Calculated properties

- thallium lead iodide in Pm-3m: BLYP calculated band gap 1.67 eV; vs measured: TlPbI3 (Cmcm): optical gap = 2.17 eV (at an unstated temperature, by optical absorption, on a single crystal)
- LiCuH2 in R-3m, initially C2/m: r2SCAN+D3(BJ) calculated band gap 0.87 eV